DFT results

Formula & Symmetry & Case & Theory & Remark & Result & measured \\
\hline
Ta2O5 & C2/m & - & HSE06 & doubtful: a label or description may not fit the structure that was computed & calculated Eg (direct) 4.876 eV & Ta2O5 (Amm2): band gap 4.0 eV (powder, diffuse reflectance) \\
Si3GeC6 & Cm & - & vdW-DF-cx & doubtful: it includes the strain energy of another functional's geometry & mixing enthalpy with respect to C2/m Si2C3 and C2/m Ge2C3 3.161 meV per atom & - \\
MgO6SrTi2 & Fm-3m, No. 225 & - & r²SCAN+D3(BJ) & - & ⟨ε∞⟩ 5.598; directionally averaged long-wavelength refractive index 2.366; Δn (ne − no) 0.000 & - \\
CoCu2In2 & P3m1, No. 156 & - & r2SCAN & doubtful & net spin moment 0.3 μB/atom & - \\
SiRu2O6 & P-31m & - & PBEsol & - & net spin moment 0.1 μB/atom & - \\
Cd2GeSiP4 & I-4 & - & PBEsol & - & atomic volume 22 Å³/atom & - \\
AuNb7 & P4/mmm, No. 123 & at a pressure of 4 GPa & rev-vdW-DF2 & - & atomic volume 18 Å³/atom & - \\
Al4As3Ga2P3 & Pmm2, No. 25 & - & LDA & - & hole eff. mass (directional harmonic avg.) 0.254 m_e & - \\
Cd3PbS4 & Cm, No. 8 & - & PET-OMAD-S (machine-learned potential) & - & bulk modulus B0 38 GPa & - \\
ScGaAl2N4 & Cmmm & +2.4% uniaxial strain along [100], other dimensions held & PBEsol & - & calculated Eg (direct) 2.101 eV & - \\
HfZrSn2Se4Te4 & C2/m & - & rVV10 & - & DOS within ~0.4 eV of EF 0.248 states/eV per atom; modulus of rigidity (Hill average) 16.70 GPa; Young's modulus (Voigt–Reuss–Hill average) 42.76 GPa; highest Gamma-point phonon wavenumber of the calculated cell 222.1 cm-1; mixing enthalpy with respect to P-3m1 HfSnSe2Te2 and P-3m1 ZrSnSe2Te2 0.178 meV per atom; VRH Poisson's ratio 0.281 & - \\
Ga2Zr & P6/mmm, No. 191 & - & PET-OMat-S (machine-learned potential) & - & atomic volume 18 Å³/atom & Ga2Zr (Cmmm): volume 17.69 Å³/atom (diffraction) \\